Measurements on BaSe2Mo2O11 (Cmc21) find a = 15.883, b = 7.887, c = 7.78 Å (single crystal, single-crystal diffraction, on the paper's own axes).
Task: estimate the PBEsol result for orthorhombic BaSe$_{2}$Mo$_{2}$O$_{11}$ [Cmc2$_{1}$] (+2.25% (010) biaxial strain).
Answer: lattice parameter a 16.26 Å, cell length b 7.695 Å, length of lattice vector c 7.972 Å, crystallographic density D$_{x}$ 4.417 g/cm^3, mean distance to the closest neighbouring atom 1.803 Å and smallest first-neighbour distance of molybdenum 1.721 Å

Q: What does PBEsol give for trigonal In$_{3}$B$_{3}$As$_{4}$Sb$_{2}$ [P3m1]?
A: The atomic volume is 22.0 A^3/atom.

Q: What does M06-SX give for monoclinic Na$_{2}$Bi$_{2}$O$_{2}$SSe [Cm] (remark: doubtful: it includes the strain energy of another functional's geometry)?
A: The energy relative to the P4mm ordering is -0.637 meV/atom.

Q: What does OFR2 give for monoclinic AuAsSe$_{4}$ [C2/c]?
A: The average electron effective mass is 0.76 m_0.

Task: estimate the r2SCAN result for trigonal CsCaSbCl$_{6}$ [P312] (-0.5% (0001) biaxial strain).
Answer: median optical transition energy E$_{med}$ 7.927 eV, strain-induced change in total energy 0.160 meV/atom and average in-plane normal stress (+ tensile, − compressive) -0.124 GPa

Task: estimate the r2SCAN result for tetragonal RuCu$_{3}$Al$_{5}$ [I$\bar{4}$m2].
Answer: atomic volume 15.4 A^3/atom

Task: estimate the OFR2 result for L12 HfPt$_{3}$ [Pm$\bar{3}$m].
Answer: theoretical band gap 0.00 eV

Q: What does PBEsol give for hexagonal Ta$_{4}$V$_{3}$ [P6/mmm]?
A: The min. optical phonon freq. at Γ (imag. as negative) is 104.9 1/cm.

Q: What does OFR2 give for tetragonal Hf$_{4}$WC$_{2}$N$_{3}$ [I4mm]?
A: The atomic volume is 11.4 A^3/atom.

Q: What does PBEsol give for triclinic Cd$_{3}$GeO$_{4}$ [P1]?
A: The average electron effective mass is 0.31 m_0.

Q: What does r2SCAN give for rhombohedral Li$_{3}$MoO$_{3}$Br$_{3}$ [R3]?
A: The formation energy from the elements is -1.78 eV/atom.

Q: What does HSE12s give for orthorhombic MgSc$_{5}$Ni$_{3}$Au$_{3}$ [Imm2]?
A: The theoretical band gap is 0.00 eV.

Task: estimate the r2SCAN+rVV10 result for Mo4Te7Se [Cm] (-3.6% biaxial strain in the (100) plane) (remark: doubtful).
Answer: average electron effective mass 0.43 m_0

Q: What does MACE-MPA-0 (machine-learned potential) give for orthorhombic La$_{2}$Ni$_{2}$Au [Cmmm] (-2.4% (001) biaxial strain)?
A: The atomic volume is 21.4 A^3/atom.

Q: What does PBEsol give for rhombohedral ordered AlP$_{0.75}$As$_{0.25}$ [R3m]?
A: The average electron effective mass is 0.32 m_0.

Q: What does PBEsol give for cubic Ba$_{2}$IrO$_{6}$ [Fm$\bar{3}$m] (+4.5% (110) biaxial strain)?
A: The atomic volume is 15.4 A^3/atom.